Simulation summary

1. Y2ScAlO6 in P-6m2, #187: DFT (PBEsol) elastic Debye temperature θ_D 586.5 K
2. VNiF in R3m: DFT (PBE) elastic Debye temperature θ_D 304.4 K
3. Sc2AlGaO6 in Cm: SevenNet-l3i5 (machine-learned potential) elastic Debye temperature θ_D 610.1 K
4. PtBi2 in I4/mmm: DFT (PBEsol) elastic Debye temperature θ_D 132.1 K [measured: PtBi2 (cubic beta phase, Pa-3): Debye temperature = 199 K (single crystal, calorimetric, relaxation calorimetry)]
5. Cd4Te3S in P-43m, #215: DFT (PBEsol) elastic Debye temperature θ_D 170.0 K
6. Ba4S3O in Pm-3m, #221: MACE-MPA-0 (machine-learned potential) elastic Debye temperature θ_D 254.6 K
7. AgCu3O2 in R-3m, #166: PBEsol+U+D3 elastic Debye temperature θ_D 142.2 K
8. Pb4SOSeTe in P2/m, #10: MACE-MPA-0 (machine-learned potential) elastic Debye temperature θ_D 151.7 K